{"formula": "MnP-type platinum monogermanide", "sg": "Pnma", "case": "(100) surface, slab thickness = 8.7 Å", "xc": "PBE", "average nearest-neighbor distance [angstrom]": 2.499, "height difference between the highest and lowest nuclei in the film [angstrom]": 7.862, "shortest interatomic distance d_min [angstrom]": 2.465}
{"formula": "quartz-type germanium oxide", "xc": "PBE", "average volume per atom [Å³ per atom]": 14, "observed": "volume = 13.53 Å³/atom (diffraction)"}
{"formula": "PbHgSTe", "sg": "R3m", "case": "neutral S vacancy, 32-atom cell, from the pure elements", "xc": "LDA", "formation enthalpy [eV]": 1.2}
{"formula": "Al8Cu2RhCo", "sg": "P422", "xc": "r²SCAN", "remark": "doubtful: it includes the strain energy of another functional's geometry", "ΔH_mix relative to RhCuAl4 (I422) and CoCuAl4 (I422) [meV/atom]": -1.277}
{"formula": "SnNi2Ru2GeSi2", "sg": "Pm", "xc": "SevenNet-l3i5 (machine-learned potential)", "remark": "doubtful: it relaxed to a cell whose proportions differ from the given one's by over 8%", "bulk modulus B_0 [GPa]": 161}
{"formula": "Zr2Se3S", "sg": "P21", "xc": "PET-MAD-S 1.6 (machine-learned potential)", "G_Hill [GPa]": 30.03, "polycrystalline Young's modulus (Hill) [GPa]": 78.05, "maximum zone-centre phonon frequency ω_max of the modelled cell [cm⁻¹]": 276.7, "ΔH_mix relative to ZrS2 (P21/c) and ZrSe2 (P21/c) [meV/atom]": 11.97}
{"formula": "GaAl5N6", "sg": "P31m", "case": "(10-10) surface, 9.4 Å film", "xc": "PBE0@PBE", "calculated direct band gap [eV]": 4.742}
{"formula": "SnSSe", "case": "As_Se center in a sheet, 14.3% As-doped", "xc": "PBEsol", "remark": "doubtful", "work function Φ [eV]": 5.8}